First-principles data

trigonal Zn2Al (space group P-3m1) by WC (remark: doubtful) -> average band velocity magnitude at EF 12.33 10⁵ m/s
orthorhombic Co4HfNbSi4 (space group Cmmm) by PBEsol -> formation enthalpy -0.73 eV/atom
YSAt (space group P21/m) by HSE06 -> formation enthalpy -2.05 eV/atom
trigonal GeAs4STe6 (space group P-3m1), on the lattice of GeSb4STe6 by r2SCAN+rVV10 -> density of states N(E) averaged over approximately EF ± 0.4 eV 0.194 states/eV per atom
trigonal CuGeBi (space group P3m1) by r2SCAN -> density of states N(E) averaged over approximately EF ± 0.2 eV 0.315 states/eV per atom, average band velocity magnitude at EF 9.073 10⁵ m/s
trigonal ScPd2Mg2 (space group P-3m1) by PBEsol -> incompressibility 83 GPa
trigonal Ti2SSe2Te (space group P3m1) by SCAN+rVV10 -> computed energy gap 0.00 eV
wurtzite CdTe (space group P63mc) by LAK -> computed energy gap 1.38 eV; vs experimental value: CdTe (P63mc): band gap = 1.47 eV (film, UV-Vis absorption)